DFT results

We ran HSE on hexagonal ScZrN [P-6m2] ((11-20) biaxial strain, ε = -0.75%) (remark: without LO-TO splitting) and found that its highest phonon wavenumber at q = 0 (without LO–TO splitting) is 577 cm-1. When rhombohedral Sc2Co3Ga [R-3m] (under 10 GPa pressure) is calculated with optPBE-vdW, the atomic volume is 13.4 A^3/atom. When LaScGa2 [P4/mmm] is calculated with DFT-LDA, the minimum optical phonon frequency ω_min at the Γ point (imaginary modes negative) is 89.97 cm-1. When WO3 [Pbcn] (+0.5% uniaxial strain along [100]) is calculated with r²SCAN, the atomic volume is 13.5 A^3/atom. In the lab, unstrained WO3 (P21/c) shows a volume of 13.22 Å³/atom (diffraction). When rhombohedral Ti2GaB6 [R-3m] is calculated with WC, the average DOS within approximately ±0.2 eV of the Fermi level is 0.199 states/eV per atom. When L12 VPt3 (uniaxial strain ε = +1.5% along [001]) is calculated with r2SCAN+rVV10 (remark: doubtful), the average v_F is 2.909 10⁵ m/s. We ran DFT-LDA on MoN [P63/mmc] (+2.4% biaxial strain in the (11-20) plane) and found that its atomic volume is 9.9 A^3/atom. In experiments on unstrained MoN (P63mc), the volume is 10.01 Å³/atom (diffraction). When orthorhombic MgScCu [Cmcm] is calculated with GGA-PBEsol, the Debye temperature Θ_D from the average sound velocity is 324.9 K. We ran GGA-PBEsol on rhombohedral PdPtNiSi3 [R3m] and found that its enthalpy of formation is -0.44 eV per atom. We ran r2SCAN+rVV10 on L12 Pt3Ni [Pm-3m] (+6.75% shear strain between [110] and [001]) and found that its magnetization M is 0.40 μB per atom. We ran r2SCAN+D3(BJ) on Ti3GeN4O2 [P1] (remark: doubtful) and found that its m_h* (harmonic average over directions) is 2.017 mₑ. When orthorhombic K3AlP2 [Ibam] ((001) biaxial strain, ε = +0.8%) is calculated with r²SCAN, the length of lattice vector a is 7.739 Å, the unit-cell parameter b is 14.22 Å, the lattice constant c is 6.382 Å, the crystal density is 1.950 g/cc, the nearest-neighbor distance averaged over all atoms is 2.816 Å and the shortest center-to-vertex distance in the K coordination polyhedron is 3.185 Å. We ran AM05 on tetragonal Mg2CuAlSe4 [I-42m] (ε_biax = +3% in the (100) plane, all other strains zero) and found that its E_strain is 14.97 meV atom⁻¹ and its mean in-plane stress σ_∥ (positive = tensile) is 3.200 GPa. When AcLuS3 [Cmcm] (on the lattice of AcLuSe3) is calculated with HSE, the calculated energy gap is 2.13 eV. When tetragonal Ti2CO [P4/mmm] is calculated with MACE-MPA-0 (machine-learned potential) (remark: without LO-TO splitting), the highest phonon wavenumber at q = 0 (without LO–TO splitting) is 462 cm-1. We ran r²SCAN on hexagonal Zr6CoIn2 [P-62m] (remark: without LO-TO splitting) and found that its highest phonon wavenumber at q = 0 (without LO–TO splitting) is 206 cm-1. When tetragonal KRuO3 [P4/mmm] is calculated with SevenNet-0 (machine-learned potential), the enthalpy of formation is -1.16 eV per atom. When AlInSSe2 [Cc] is calculated with GGA-PBEsol, the longitudinal sound speed in the polycrystalline material is 3.300 km/s, the polycrystalline transverse sound velocity is 1.944 km/s and the Debye temperature Θ_D from the average sound velocity is 216.8 K. When monoclinic PbCd2SeTe2 [Cm] (uniaxial strain ε = +1.5% along [010]) is calculated with r²SCAN, the E_strain is 0.762 meV atom⁻¹ and the uniaxial stress (tension positive) is 0.443 GPa. When monoclinic Co3IrPt8 [C2/m] is calculated with GGA-PBEsol, the magnetization M is 0.71 μB per atom. We ran GGA-PBEsol on monoclinic GaTaO4 [C2/m] (remark: doubtful) and found that its average electron effective mass is 1.49 mₑ. We ran HSE on monoclinic K2NaSc3Se6 [Cm] and found that its calculated energy gap is 2.39 eV. When LaNiGe [I41md] is calculated with r²SCAN, the phonon contribution to the basal-plane electrical resistivity at 300 K is 94.48 uOhm cm, the c-axis resistivity due to electron-phonon scattering at 300 K is 140.4 uOhm cm, the EPC constant λ is 0.608 and the electron mean free path λ (300 K) is 2.548 nm. We ran GGA-PBEsol on Cu2CdSnSSe3 [Cm] (+3% uniaxial strain along [010], other dimensions held) and found that its E_strain is 6.634 meV atom⁻¹ and its uniaxial stress (tension positive) is 3.007 GPa. We ran SevenNet-l3i5 (machine-learned potential) on orthorhombic Ca3Te2Se [Immm] and found that its atomic volume is 30.6 A^3/atom. When hexagonal Hf2N2Se [P63/mmc] is calculated with DFT-LDA, the atomic volume is 14.3 A^3/atom. We ran r²SCAN on orthorhombic Au3Ag [Cmmm] and found that its atomic volume is 17.4 A^3/atom. When orthorhombic SrBiAgSe3 [Cmcm] is calculated with r2SCAN+D3(BJ), the calculated min. direct gap is 1.537 eV. We ran DFT-LDA on AgIn4AlSe8 [P-42m] and found that its atomic volume is 26.5 A^3/atom. We ran HSE on cubic InAl2Sn [Fm-3m] (at the lattice parameters of InGa2Sn) (remark: doubtful) and found that its average DOS within approximately ±0.2 eV of the Fermi level is 0.486 states/eV per atom and its average v_F is 10.53 10⁵ m/s. We ran PET-MAD-S 1.6 (machine-learned potential) on tetragonal CaZn3Au4 [P4/mmm] and found that its elastic stiffness coefficient c44 is 14.80 GPa, its ν_VRH is 0.420, its longitudinal sound speed in the polycrystalline material is 2.983 km/s, its polycrystalline transverse sound velocity is 1.107 km/s and its Debye temperature Θ_D from the average sound velocity is 143.9 K. We ran GGA-PBEsol on orthorhombic HfTaNbMo3 [Cmm2] and found that its enthalpy of formation is -0.02 eV per atom.